Computed values

Q: What does rev-vdW-DF2 give for TaMo₂ in Fmmm, no. 69?
A: The computed band gap is 0.00 eV.

Task: estimate the PBEsol result for LuAuGe in P6₃mc, no. 186 (at 8 GPa).
Answer: Drude ħω_p (rms average over x, y and z) 1.953 eV, Drude plasma frequency for light polarized in the basal plane 2.139 eV, intraband plasma frequency ωp (E ∥ c) 1.512 eV, mean ρ0 × λ over crystal directions 66.12 10⁻¹⁶ Ω m², basal-plane ρλ 58.75 10⁻¹⁶ Ω m² and c-axis resistivity–mean free path product 88.28 10⁻¹⁶ Ω m²

Task: estimate the PBE result for fluorite-type PtGa₂ (on the lattice of AuGa2).
Answer: elastic constant C44 24.75 GPa, Voigt-Reuss-Hill Poisson ratio ν_VRH 0.343, longitudinal acoustic velocity (polycrystalline average) 3.094 km/s, transverse sound velocity vt of the polycrystalline aggregate 1.512 km/s and Debye temperature ΘD from the average sound velocity 186.9 K

Q: What does PBE give for CsCl-type IrAl?
A: The longitudinal acoustic velocity (polycrystalline average) is 5.131 km/s, the transverse sound velocity vt of the polycrystalline aggregate is 2.596 km/s and the Debye temperature ΘD from the average sound velocity is 361.9 K.

Q: What does HSE06 give for sphalerite-type CdSe?
A: The computed lowest direct bandgap is 1.237 eV.
Measurements on it find a band gap of 1.7 eV (sphalerite, 300 K, direct).

Task: estimate the PBE result for zinc blende SiGe (-0.8% biaxial strain in the (001) plane).
Answer: softest optical mode frequency at q = 0 (negative if unstable) 402.8 cm^-1

Task: estimate the r2SCAN result for BN in F-43m (-1.5% biaxial strain in the (001) plane).
Answer: cell volume per atom 5.7 Å³ per atom
When unstrained BN (F-43m) is measured, the volume is 5.91 Å³/atom (diffraction).

Task: estimate the r2SCAN0 result for SrMg₂As₂ in P3̄m1, no. 164.
Answer: computed lowest direct bandgap 3.451 eV